Simulation summary

formula; symmetry; case; theory; result; observed
tetragonal CaNiSb2; P4/nmm; (100) slab, 6.5 Å thick layer; mBEEF; E_vac − E_F 3.91 eV; -
chalcopyrite copper aluminum disulfide; I-42d; P-on-Al substitution (P_Al), substituted fraction x = 1/8; HSE06; "calculated maximum bandgap in the neighbourhood of the Fermi energy 1.910 eV; calculated E_gap (HOMO-LUMO) 1.910 eV"; undoped CuAlS2 (I-42d): band gap 3.5 eV (optical absorption and thermoreflectance)
monoclinic InBiS; C2/m; 2D form, 2 layers thick; MS-PBEl; ionization energy 4.68 eV; -
rhombohedral Zr3C2; R-3m; (11-20) slab, 5.0 Å thick layer; PBEsol; surface energy 2.75 J/m²; -